Calculated properties

Al<sub>4</sub>PSb<sub>3</sub> (Pmm2) by DFT (PBEsol) -> formation energy from the elements -0.2 eV atom⁻¹
MoReS2Se2 (Cm), -0.8% uniaxial strain along [010] by PBE+D3(BJ) -> near-Fermi-level density of states (DOS, window half-width ≈ 0.4 eV) 0.390 states/eV per atom, strain energy 0.499 meV/atom, axial stress under uniaxial loading (tensile positive) -1.216 GPa
rock-salt PbTe, +1.2% uniaxial strain along [001] by r2SCAN meta-GGA (remark: without LO-TO splitting) -> top zone-centre optical mode 30 cm⁻¹; vs experimental value: unstrained PbTe (Fm-3m): highest zone-centre phonon = 31.69 cm⁻¹ (300 K, zone-centre TO phonon)
ZrSiO4 (P21212), on the lattice of GeSiO4 by r²SCAN+rVV10 -> orientationally averaged effective hole mass (harmonic average) 1.172 mₑ
MgZn<sub>3</sub>O<sub>4</sub> (P3m1) by PW91 (remark: doubtful: it includes the strain energy of another functional's geometry) -> formation energy from the elements -1.8 eV atom⁻¹
trigonal Al$_2$GaInN$_4$ (P3m1) by DFT (PBEsol) -> formation energy from the elements -0.8 eV atom⁻¹
face-centered cubic Mo by PW91 -> mean atomic volume 16 Å3/atom; vs experimental value: Mo (Im-3m): volume = 15.58 Å³/atom (diffraction)
Li<sub>6</sub>CS (P-6m2), +3% biaxial strain in the (0001) plane by AM05 -> mean atomic volume 13 Å3/atom
LaMnO3 (Pnma), -1.6% biaxial strain in the (001) plane by r2SCAN meta-GGA -> maximum distance from La to its first-shell neighbors 2.853 Å, lattice strain perpendicular to the (001) planes 1.477 %
IrRh<sub>2</sub>Al (P4/mmm) by DFT (PBEsol) -> crystallographic density D<sub>x</sub> 12.99 g/cm^3, ⟨d<sub>NN</sub>⟩ 2.635 Å, lattice parameter a 2.729 Å, mean distance between the rhodium site and the 12 closest atoms 2.680 Å
Gd<sub>2</sub>ScNbO<sub>7</sub> (Imma) by PBE+U -> mean atomic volume 13 Å3/atom
In<sub>3</sub>AlP<sub>3</sub>As (P3m1) by DFT-LDA -> orientationally averaged effective hole mass (harmonic average) 0.120 mₑ